Calculated properties

chalcopyrite CdSiSb2; HSE06; computed minimum direct energy gap: 0.882 eV; harmonic average of the effective mass of holes over crystal directions: 0.117 m0
LiBaGaP2 (C2/m); r2SCAN+D3(BJ)-ATM; computed minimum direct energy gap: 1.005 eV
K4CdBi2 (R-3m); N12-SX; computed minimum direct energy gap: 0.903 eV
ordered PbS0.4Se0.2Te0.4 (Imm2); HSEsol; computed minimum direct energy gap: 0.679 eV
Ba2AuO2I (R-3m); r2SCAN; computed minimum direct energy gap: 2.511 eV
PtTe2 (P63mc), freestanding sheet, 1L; r2SCAN+rVV10; computed minimum direct energy gap: 1.317 eV; vs measured: PtTe2 (layered 1T, P-3m1): band gap 0.5 eV (monolayer, scanning tunneling spectroscopy)
YSc2Sb3 (I4/mmm), (100) surface, 4.2 Å film; r2SCAN; computed minimum direct energy gap: 1.211 eV
MgPb2Sn2Se5 (Imm2), (100) facet, d_slab = 8.3 Å; TASK; computed minimum direct energy gap: 1.940 eV
LiMgBN2 (I-4m2), (100) surface, 11.3 Å film; HSEsol; computed minimum direct energy gap: 3.634 eV
MgRuO4 (P21/c), (001) facet, d_slab = 5.0 Å; r2SCAN; computed minimum direct energy gap: 0.306 eV
ScGeTaO6 (P42nm), (100) facet, d_slab = 9.3 Å; HSE06; computed minimum direct energy gap: 4.340 eV
ScTaO4 (Pmn21), (100) facet, d_slab = 3.9 Å; HSE06; computed minimum direct energy gap: 6.361 eV
LaYAsSb (R3m), (11-20) facet, d_slab = 4.3 Å; r2SCAN+SOC; computed minimum direct energy gap: 1.193 eV
Cd4HgS3Se2 (R3m), (010) surface, 6.3 Å film; HSE06; computed minimum direct energy gap: 2.341 eV
PtSn2Nb2S10 (Cm), freestanding sheet, 1L; HISS; computed minimum direct energy gap: 0.515 eV
zinc-blende CdSe (F-43m); r2SCAN+rVV10; computed minimum direct energy gap: 0.972 eV; vs measured: band gap 1.7 eV (zincblende, 300 K)
NaGaO2, thin film exposing the (010) face, ~7 Å thick, outermost Na replaced by K; HSE06; computed minimum direct energy gap: 3.995 eV
CsTl2NbTe4 (I-42m), (100) surface, 12.3 Å film; PBEsol; computed minimum direct energy gap: 1.187 eV
ordered HgSe0.5Te0.5 (Pmn21), (100) facet, d_slab = 9.0 Å; HSE12; computed minimum direct energy gap: 1.537 eV
ordered ReS0.5Se0.5Te (P-1), freestanding sheet, 3L; HISS; computed minimum direct energy gap: 1.667 eV; harmonic average of the effective mass of holes over crystal directions: 1.025 m0
CsAsH (C2/m); HSEsol; computed minimum direct energy gap: 1.449 eV
Pb3SnSe4 (I4/mmm), (100) facet, d_slab = 15.2 Å; r2SCAN; computed minimum direct energy gap: 0.521 eV
Na2ZrTeO6 (R-3), (11-20) facet, d_slab = 8.3 Å; sX-LDA; computed minimum direct energy gap: 3.478 eV
Cu2GeSe3 (Cmc21), (100) facet, d_slab = 17.5 Å; HSE06; computed minimum direct energy gap: 1.208 eV; vs measured: bulk Cu2GeSe3 (Imm2): band gap 0.78 eV (direct)